DFT results

TiSi2, (001) thin film, thickness ~8 Å, Nb replacing the outermost Ti atoms by GGA-PBE => electron work function 3.98 eV
NbWMo2S8 in Pm, free-standing 2D crystal, 1-layer by r²SCAN => electron work function 5.98 eV
LiMg7 in P-6m2, (11-20) facet, film thickness 4.8 Å by GGA-PBEsol => electron work function 3.51 eV
NbSe2 in P63/mmc, free-standing 2D crystal, 4-layer by r²SCAN => electron work function 5.74 eV; vs lab value: NbSe2 (P63/mmc): work function 5.9 eV
HfC, (001) thin film, film thickness ~12 Å by WC => electron work function 4.22 eV
Fe4Co in I4/mmm, (001) surface, 7.0 Å film by GGA-PBEsol => electron work function 3.98 eV
WC-type NbN in P-6m2, (11-20) surface, 7.4 Å film by RPBE => electron work function 3.90 eV; vs lab value: NbN (phase not stated): work function 3.92 eV
Au2Cu in P-3m1, (0001) facet, film thickness 13.2 Å by PW91 => electron work function 4.74 eV